Computed values

Within r2SCAN shifted to the HSE06 gap, CeCuSbH (P3m1) is found to have a calculated energy difference ΔE (absorption onset minus band gap) of 0.28 eV, a direct absorption onset at α = 10 μm⁻¹ of 1.35 eV, an α<sub>dir</sub>(589 nm) of 40 per μm and an ideal solar cell efficiency η (thickness L = 0.5 μm, direct absorption) of 23.4 %.
Na<sub>2</sub>CaOsCl<sub>8</sub> (P2/m) was studied in r2SCAN+rVV10 shifted to the HSE06 gap, where its calculated energy difference ΔE (absorption onset minus band gap) equals 0.09 eV, its direct absorption onset at α = 10 μm⁻¹ equals 2.48 eV, its α<sub>dir</sub>(589 nm) equals 0.00 per μm and its ideal solar cell efficiency η (thickness L = 0.5 μm, direct absorption) equals 10.7 %.
Within DFT-r2SCAN, ZnIn<sub>2</sub>Ga (P4/mmm) is found to have a hyperbolic bandwidth of 0.00 eV and a mean ε2 over 800–2500 nm (interband only, no Drude term) of 71.
Y<sub>2</sub>AgGa<sub>3</sub> (P6<sub>3</sub>/mmc) was studied in DFT-r2SCAN, where its N(E<sub>F</sub>) equals 0.42 per eV per atom.
Within DFT-r2SCAN, lead-zinc melilite (Pb<sub>2</sub>ZnSi<sub>2</sub>O<sub>7</sub>) is found to have an electron eff. mass (ab plane) of 0.41 m_0 and an effective mass of electrons along the crystallographic c axis of 0.36 m_0.
Ti2S3 (P21/m) was studied in DFT-r2SCAN, where its ω<sub>p</sub> equals 0.81 eV, its rms Fermi velocity ⟨v_F²⟩^(1/2) equals 1.44 ×10⁵ m/s, its electrical resistivity times electron MFP equals 118 ×10⁻¹⁶ Ω m², its lowest Drude plasma frequency equals 0.70 eV, its max. plasma freq. equals 0.93 eV and its ρλ product along the best axis equals 95.0 ×10⁻¹⁶ Ω m².
K<sub>3</sub>La(PO<sub>4</sub>)<sub>2</sub> (P2<sub>1</sub>/m) was studied in DFT-r2SCAN, where its elastic constant C<sub>44</sub> equals 11.2 GPa, its elastic constant C<sub>55</sub> equals 29.9 GPa, its elastic constant C<sub>66</sub> equals 23.9 GPa, its elastic constant C<sub>15</sub> equals 2.9 GPa, its elastic constant C<sub>25</sub> equals 3.9 GPa and its elastic constant C<sub>35</sub> equals 2.3 GPa.
NaBaRhH<sub>6</sub> (F-43m) was studied in DFT-HSE06, where its calculated band gap equals 4.4 eV.
SrCo<sub>2</sub>Al<sub>3</sub> (Cmcm) was studied in DFT-r2SCAN, where its shortest Co–Al distance equals 2.45 Å and its shortest Sr–Al distance equals 3.25 Å.
Ba<sub>5</sub>La<sub>3</sub>Se<sub>8</sub> (R-3m) was studied in r2SCAN+rVV10, where its cell volume per atom equals 32 Å3/atom.
Rb<sub>2</sub>CoBeH<sub>6</sub> (P-3m1) was studied in DFT-r2SCAN, where its cell volume per atom equals 13 Å3/atom.
Within DFT-r2SCAN, LaCuZn<sub>3</sub> (Cmcm) is found to have an ω<sub>p</sub> of 4.02 eV, an rms Fermi velocity ⟨v_F²⟩^(1/2) of 4.17 ×10⁵ m/s, an electrical resistivity times electron MFP of 14.2 ×10⁻¹⁶ Ω m², a lowest Drude plasma frequency of 3.50 eV, a max. plasma freq. of 4.57 eV and a ρλ product along the best axis of 10.9 ×10⁻¹⁶ Ω m².
Within DFT-r2SCAN, Y<sub>7</sub>Rh<sub>2</sub>Te<sub>2</sub> (Imm2) is found to have an E<sub>form</sub> of -1.0 eV/atom.
copper tantalum sulfide (Pmn2<sub>1</sub>) was studied in DFT-r2SCAN, where its Cu 3d PDOS per atom integrated over occupied states equals 9.7, its Cu 3d-band center vs. VBM (occupied states) equals -2.06 eV, its Ta 5d PDOS per atom integrated over occupied states equals 3.6, its S 3p PDOS per atom integrated over occupied states equals 4.8 and its S 3p-band center vs. VBM (occupied states) equals -4.25 eV.
Within DFT-r2SCAN, ScMn<sub>6</sub>In<sub>6</sub> (Immm) is found to have a N_3d(E<sub>F</sub>) of Sc in states/(eV·Sc atom) of 1.15, a N_3d(E<sub>F</sub>) of Mn in states/(eV·Mn atom) of 0.50, a N_5s(E<sub>F</sub>) of In in states/(eV·In atom) of 0.049 and a N_5p(E<sub>F</sub>) of In in states/(eV·In atom) of 0.29.
Within DFT-r2SCAN, YCo2Si (Cmcm) is found to have an E<sub>form</sub> of -0.5 eV/atom.
ThIr<sub>2</sub>Si<sub>2</sub> (P4/nmm) was studied in DFT-r2SCAN, where its calculated band gap equals 0.0 eV. When it is measured, the band gap is 0 eV (a metal, no gap).
Within r2SCAN+rVV10, Tl<sub>2</sub>CaO<sub>2</sub> (R-3m) is found to have an avg. Bader charge (Tl) of 0.56 e, an avg. Bader charge (Ca) of 1.54 e and an avg. Bader charge (O) of -1.33 e.
Within DFT-r2SCAN, RuTaO<sub>4</sub> (I4<sub>1</sub>md) is found to have an average spin moment per Ru atom including induced moments of 1 μ_B.
Li<sub>3</sub>MnTi<sub>2</sub>S<sub>6</sub> (C2/m) was studied in DFT-r2SCAN, where its energy above the ground-state hull equals 9 meV per atom, its cohesion energy equals 4.42 eV/atom and its ρ<sub>calc</sub> equals 3.03 g/cm^3.
Within r2SCAN+U, CuZn3W4O16 (P2) is found to have an avg. Bader charge (Cu) of 1.37 e, an avg. Bader charge (Zn) of 1.46 e, an avg. Bader charge (W) of 3.18 e and an avg. Bader charge (O) of -1.15 e.
LiTl₂USe₄ (#10) was studied in r2SCAN+rVV10, where its cell volume per atom equals 27 Å3/atom.
LiCa<sub>4</sub>Ag<sub>3</sub> (Pmm2) was studied in DFT-r2SCAN, where its cell volume per atom equals 28 Å3/atom.
Within DFT-r2SCAN, Ba3Pt2O7 (Cc) is found to have a N_5d(E<sub>F</sub>) of Ba in states/(eV·Ba atom) of 0.037, a N_5d(E<sub>F</sub>) of Pt in states/(eV·Pt atom) of 0.53 and a N_2p(E<sub>F</sub>) of O in states/(eV·O atom) of 0.21.